formula & symmetry & system & theory & remark & result & experiment \\
\hline
NiSb$_3$O$_6$ & P1 & - & r2SCAN+U+rVV10 & the magnetic order is undecided & magnetic moment 0.05 μB/atom & - \\
LiPtSn & P6$_3$/mmc & - & the relaxation of a second structure type (r2SCAN) & - & theoretical functional's gap in the half-Heusler form 0.00 eV & - \\
KCr$_3$O$_8$ & P2$_1$/c & - & r2SCAN+U & - & volume 14.2 Å³/atom & KCr3O8 (C2/m): volume 14.89 Å³/atom (diffraction) \\
NbWMn₄ intermetallic & P6₃mc & (101̄0) surface & r2SCAN & - & surface energy 2.38 J/m2 & - \\
FeNi2Zn & Fm-3m & (111) surface & r2SCAN & - & surface energy 2.15 J/m2 & - \\
NbAsS5 & P-1 & - & r2SCAN+rVV10 & - & volume 21.7 Å³/atom & - \\
InGe$_2$As & I$\bar{4}$2d & - & r2SCAN+rVV10 & - & density 5.41 g/cm³; energy above competing phases 226 meV/atom; cohesive energy 3.41 eV/atom; states at Fermi level 0.00 per eV per atom & - \\
ordered Zr$_{0.25}$Ti$_{0.75}$Mn$_2$ & P3m1 & (01$\bar{1}$3) surface plane, spin-unpolarized & PBEsol & - & surface energy 3.10 J/m2 & - \\
ZrMo$_2$O$_7$ & P$\bar{1}$ & - & r2SCAN+rVV10 & - & density 5.47 g/cm³; energy above competing phases 78 meV/atom; cohesive energy 6.35 eV/atom; states at Fermi level 0.11 per eV per atom & - \\
Rb$_7$Si$_2$O$_7$(NO$_3$) & R3 & start: HSE06 & G₀W₀@HSE06 & - & least direct gap by G0W0 from HSE06 4.10 eV; excess of the least direct gap over the band gap by G0W0 from HSE06 0.00 eV & - \\
TbTm4OsTe4 & C2/m & - & r2SCAN+rVV10 & - & volume 27.8 Å³/atom & - \\
Cr2SnSe5 & P21/m & - & r2SCAN+rVV10 & - & volume 22.3 Å³/atom & - \\